DFT results

Rh-Cu-Al compound RhCuAl$_{4}$ (I422), Sn at the Al position, 1 of 16 replaced
functional: GGA-PBE
energy of substitution: 0.62 eV

TaS2 (R-3m)
functional: LDA
remark: doubtful: it includes the strain energy of another functional's geometry
E$_{form}$: -1.19 eV/atom
expt.: TaS2 (phase not stated): formation enthalpy -84.6 kcal/mol, or -1.22 eV/atom (298 K)

ordered GeS$_{0.5}$Te$_{0.5}$ (Cm), (010)-oriented surface, t$_{film}$ = 8.1 Å
functional: GLLB-SC
computed E$_{gap}$: 1.73 eV

KRbNiO2 (Cmcm)
functional: HSE
total magnetic moment per atom: 0.40 μB/atom

ClGaTe (Pnnm), 2D slab, 2-layer
functional: PBE+D3(BJ)
EA: 4.30 eV

barium silver antimonide (Ba$_{2}$AgSb) (Fm$\bar{3}$m), (110)-oriented surface, t$_{film}$ = 14.8 Å
functional: r²SCAN
remark: doubtful: it includes the strain energy of another functional's geometry
surface energy per unit area: 0.49 J/m2

ordered InP$_{0.6}$As$_{0.4}$ (Cm), neutral missing P atom (site 1 of 2), calculated in a cell of 30 atoms
functional: r²SCAN
computed largest energy gap near the Fermi level: 0.256 eV
expt.: InP0.6As0.4 (alloy, F-43m): band gap 0.93 eV (film, 4 K, photoluminescence)

chalcopyrite As$_{2}$CdGe
functional: GGA-PBEsol
length of lattice vector a: 5.940 angstrom
lattice constant c: 11.33 angstrom
crystal density: 5.564 g/cc
⟨d$_{NN}$⟩: 2.494 angstrom
min. internuclear distance: 2.451 angstrom
expt.: a = 5.943 Å, density 5.6 g/cm³ (crystalline state)

SSeZr (C2/m), 2D slab, layer count 1
functional: LDA
IP: 6.13 eV

CdPO3, sheet
functional: HSE
IP: 8.72 eV

CuAl3 (Pm-3m)
functional: r2SCAN+rVV10
electronic DOS in a window of about ±0.2 eV centered on the Fermi energy: 0.340 states/eV per atom
average band velocity magnitude at E$_{F}$: 13.10 10⁵ m/s

H$_{2}$O$_{2}$Zn (P$\bar{3}$m1)
functional: r2SCAN+D3(BJ)
mean atomic volume: 7.9 A^3/atom
expt.: H2O2Zn (P212121): volume 10.66 Å³/atom (120 K, diffraction)